First-principles data

compound  space group  case  functional  remark  result  experiment
ordered Si₀.₅Ge₀.₅  Imm2  -  WC  -  calculated widest gap near the Fermi level 0.323 eV; calculated gap between filled and empty levels 0.323 eV  Si0.5Ge0.5 (alloy, amorphous): optical gap 1.43 eV (film, hydrogenated a-Si,Ge:H, about 50 at.% Ge, magnetron sputtered, Tauc plot)
β-GaAlO₃  -  neutral Al-on-Ga antisite defect (Al_{Ga}), 30-site supercell  DFT (PBE)  -  calculated widest gap near the Fermi level 3.174 eV; calculated gap between filled and empty levels 3.174 eV  GaAlO3 (alloy, R-3c): band gap 6.45 eV (film, XPS energy-loss onset)
ThSc3As4  Pm-3m  Sn substituting for As (next to 6 Sc), 12.5% Sn  DFT (r2SCAN)  -  lattice constant a 5.725 Å; mean distance from the doped site to its 6 nearest neighbours 2.927 Å; change in volume per atom 2.422 %  -
ordered PbS₀.₆Se₀.₂Te₀.₂(112̄0) surface  R3m  4.3-Å-thick slab  DFT (PBEsol)  -  mean distance to the nearest neighbour 2.752 Å; distance between the film's outermost nuclei 2.463 Å; shortest distance between two atoms 2.688 Å  -
Ca₂AuAs  Immm  neutral Au-on-Ca antisite defect (Au_{Ca}), biaxially strained by -3% in the (110) plane (ordered-cell indices), supercell of 32 atoms, chemical potentials of the pure elements  DFT (LDA)  doubtful: it includes the strain energy of another functional's geometry  defect formation energy 2.49 eV  -
Zr₂InC MAX phase  -  neutral Zr self-interstitial (Zrᵢ), 32-site supercell  DFT (r2SCAN)  -  density of states within about 0.4 eV of the Fermi level 0.403 states/eV per atom  -
ZrTaNb₂N₄  P3m1  Bi dopant on a Nb site (Bi_{Nb}) (site 1 of 2), doped at 1 in 8, biaxially strained by -2.4% in the (0001) plane  DFT (LDA)  -  density of states within about 0.4 eV of the Fermi level 0.242 states/eV per atom  -
β-Ga₂O₃  -  Hg dopant on a Ga site (Hg_{Ga}) (4-fold site), 12.5% Hg-doped  DFT (PBEsol)  -  net spin moment of the cell 0.906 μB; largest spin moment on one atom 0.169 μB  -
NbWSSe₃  P3m1  neutral S self-interstitial (Sᵢ), supercell size: 24 atoms, reference: pure elements  rVV10  doubtful: it includes the strain energy of another functional's geometry  defect formation energy 2.66 eV  -
Ga₂AlAs₂Sb(112̄0) surface  P3m1  6.2-Å-thick slab  hybrid DFT (HSE06)  -  electron affinity 4.62 eV  -
wurtzite ZnSe  P63mc  (11-20) surface, 10.1 Å film  DFT (PBE)  -  ionization potential 5.80 eV  ZnSe (F-43m): ionisation energy 6.7 eV (approximate value)
ZrO2  -  (100) film, about 9 Å thick, with Hf for the outermost Zr  DFT (PBE)  -  electron affinity 2.08 eV  -
3R-AgGaO₂  -  S dopant on an O site (S_{O}), substituted fraction x = 1/14  DFT (PBEsol)  -  calculated widest gap near the Fermi level 0.683 eV; calculated gap between filled and empty levels 0.683 eV  undoped AgGaO2 (R-3m): optical gap 2.4 eV (powder, optical onset)
ordered In₀.₂₅Ga₀.₇₅Se₀.₅S₀.₅  P3m1  neutral Ga-on-Se antisite defect (Ga_{Se}) (site 1 of 2), 32-site supercell  DFT (LDA)  doubtful: the moment doesn't fit the electron count, so bands are partly filled on this k-mesh  net spin moment of the cell 0.634 μB; largest spin moment on one atom 0.092 μB  -
Sn6Ge8Si5C  Pm  -  DFT (LDA)  -  calculated band gap 0.00 eV  -
Re₂Cr(0001) surface  P3̄m1  19.7-Å-thick slab  DFT (PBEsol)  doubtful: it includes the strain energy of another functional's geometry  surface energy 2.61 J/m²  -
diamond cubic Si(111) surface  -  H-terminated 6.3 Å slab  DFT (r2SCAN)  -  distance between the film's outermost nuclei other than H 3.869 Å; shortest distance between two atoms other than H 2.347 Å  -
NbCu(112̄0) surface  P6₃/mmc  6.0-Å-thick slab  DFT (PBE)  -  density of states within about 0.2 eV of the Fermi level 1.045 states/eV per atom  -
ordered SnSe₀.₂₅S₁.₇₅  -  freestanding sheet  hybrid DFT (HSE06)  doubtful  ionization potential 7.07 eV  -
ZrPCl  P3m1  S dopant on a Cl site (S_{Cl}), doped at 1 in 9, biaxially strained by +2.4% in the (0001) plane  DFT (r2SCAN)  -  calculated widest gap near the Fermi level 1.714 eV; calculated gap between filled and empty levels 0.000 eV  -
ordered In₀.₅Ga₀.₅Se₀.₇₅Te₀.₂₅  P3m1  neutral Te self-interstitial (Teᵢ), supercell size: 32 atoms, reference: pure elements  PET-OMat-S+D3(BJ) (machine-learned potential)  -  defect formation energy 1.86 eV  -
1T-PtSe2  P-3m1  sheet, 1 layer  PBE+D3(BJ)  -  mean distance to the nearest neighbour 2.517 Å; height between the outermost atoms 2.650 Å; lattice constant a 3.707 Å  -
zincblende GaP(110) surface  -  17.3-Å-thick slab  HSE06@PBE  -  calculated band gap 1.71 eV  bulk GaP (cubic, F-43m): band gap 2.26 eV (300 K)
theta-TaN(112̄0) surface  P6̄m2  8.8-Å-thick slab  DFT (PBEsol)  -  surface energy 3.46 J/m²  -